RPBE predicts that ordered Hf0.25Ti0.75Si (Pmc21) has a near-Fermi-level density of states (DOS, window half-width ≈ 0.4 eV) of 0.390 states/eV per atom. optB88-vdW gives In3Al3N2As4 (P3m1) (at 0.5 GPa) a near-Fermi-level density of states (DOS, window half-width ≈ 0.4 eV) of 0.110 states/eV per atom. PBEsol predicts that niobium ruthenium oxide (NbRu3O8) (Cmmm) has a near-Fermi-level density of states (DOS, window half-width ≈ 0.4 eV) of 0.523 states/eV per atom. LDA gives SrAsNO2 (P4/mmm) a near-Fermi-level density of states (DOS, window half-width ≈ 0.4 eV) of 0.266 states/eV per atom. revPBE gives ordered W0.5Mo0.5Al5 (P312) (+1% uniaxial deformation along [1-100]) a near-Fermi-level density of states (DOS, window half-width ≈ 0.4 eV) of 0.197 states/eV per atom. r2SCAN predicts that G-phase Ti6Ni16Ge7 (biaxially strained by +2.4% in the (110) plane) has a near-Fermi-level density of states (DOS, window half-width ≈ 0.4 eV) of 0.668 states/eV per atom. PBE predicts that SnSiGe2 (Pm) (+1.5% biaxial strain in the (100) plane) has a near-Fermi-level density of states (DOS, window half-width ≈ 0.4 eV) of 0.083 states/eV per atom, an energy relative to the unstrained structure of 4.131 meV per atom and an average of the two in-plane principal stresses (tension taken as positive) of 1.702 GPa. LDA predicts that cobalt nickel boride (CoNi2B3) (C2/m) (at 1.5 GPa) has a near-Fermi-level density of states (DOS, window half-width ≈ 0.4 eV) of 0.359 states/eV per atom. PBEsol gives PdRu5GeSi5 (P4mm) a near-Fermi-level density of states (DOS, window half-width ≈ 0.4 eV) of 0.556 states/eV per atom. PBEsol predicts that tantalum niobium nitride (Ta2NbN3) (Imm2) (biaxially strained by +2.4% in the (001) plane) has a near-Fermi-level density of states (DOS, window half-width ≈ 0.4 eV) of 0.134 states/eV per atom, an energy relative to the unstrained structure of 24.20 meV per atom and an average of the two in-plane principal stresses (tension taken as positive) of 14.00 GPa. LDA gives WCu5 intermetallic (R-3c) a near-Fermi-level density of states (DOS, window half-width ≈ 0.4 eV) of 0.668 states/eV per atom. PBE predicts that zirconium titanium tantalum silicide (Zr2TiTaSi8) (P2) has a near-Fermi-level density of states (DOS, window half-width ≈ 0.4 eV) of 0.258 states/eV per atom. PBE gives lead germanide (PbGe3) (P3m1) a near-Fermi-level density of states (DOS, window half-width ≈ 0.4 eV) of 0.194 states/eV per atom. PBE gives titanium sulfide (Ti5S8) (C2/m) (ε_biax = +2.4% in the (001) plane, all other strains zero) a near-Fermi-level density of states (DOS, window half-width ≈ 0.4 eV) of 0.640 states/eV per atom, an energy relative to the unstrained structure of 10.87 meV per atom and an average of the two in-plane principal stresses (tension taken as positive) of 3.509 GPa. rSCAN gives ordered Ta0.5Nb0.5N (P3m1) (+1% uniaxial deformation along [11-20]) a near-Fermi-level density of states (DOS, window half-width ≈ 0.4 eV) of 0.170 states/eV per atom, an energy relative to the unstrained structure of 1.672 meV per atom and a uniaxial stress (tension positive) of 5.291 GPa. BLYP gives hafnium zirconium molybdenum nitride (HfZrMo4N6) (R3) (biaxially strained by +0.8% in the (0001) plane) a near-Fermi-level density of states (DOS, window half-width ≈ 0.4 eV) of 0.441 states/eV per atom. r2SCAN gives RuCuAl4 intermetallic (P4/nmm) (ε_biax = +2% in the (001) plane, all other strains zero) a near-Fermi-level density of states (DOS, window half-width ≈ 0.4 eV) of 0.398 states/eV per atom, an energy relative to the unstrained structure of 10.21 meV per atom and an average of the two in-plane principal stresses (tension taken as positive) of 4.893 GPa. LDA gives Mn2CoNi intermetallic (Pmmm) (ε_biax = +2% in the (001) plane, all other strains zero) a near-Fermi-level density of states (DOS, window half-width ≈ 0.4 eV) of 1.366 states/eV per atom and a maximum atom-resolved spin moment of 2.151 μ_B. PW91 predicts that SnPbGeSi (Pmm2) (ε_biax = +3% in the (001) plane, all other strains zero) has a near-Fermi-level density of states (DOS, window half-width ≈ 0.4 eV) of 0.121 states/eV per atom. PBE+D3 gives NaTl intermetallic (Cmmm) a near-Fermi-level density of states (DOS, window half-width ≈ 0.4 eV) of 0.504 states/eV per atom. PBE predicts that Co5Ag6Cu intermetallic (P3m1) (biaxially strained by -3.6% in the (10-10) plane) has a near-Fermi-level density of states (DOS, window half-width ≈ 0.4 eV) of 0.782 states/eV per atom, a spin polarisation near the Fermi level of -61.90 %, a maximum atom-resolved spin moment of 1.779 μ_B and an average of the two in-plane principal stresses (tension taken as positive) of -8.391 GPa. PBE+D3(BJ) predicts that TaMoS3Se (P-3m1) has a near-Fermi-level density of states (DOS, window half-width ≈ 0.4 eV) of 0.333 states/eV per atom. WC gives zirconium molybdenum chromium nitride (Zr2Mo5CrN8) (P2/m) (at 9 GPa) a near-Fermi-level density of states (DOS, window half-width ≈ 0.4 eV) of 0.452 states/eV per atom. PBE gives gamma-Fe2SiO4 (biaxially strained by -3% in the (001) plane) a near-Fermi-level density of states (DOS, window half-width ≈ 0.4 eV) of 0.415 states/eV per atom, a spin polarisation near the Fermi level of -98.74 %, a maximum atom-resolved spin moment of 3.572 μ_B and an average of the two in-plane principal stresses (tension taken as positive) of -10.94 GPa. Measurements on unstrained Fe2SiO4 (olivine, Pnma) find an ordered moment of 4.27 μB (for Fe, 40 K, neutron powder diffraction).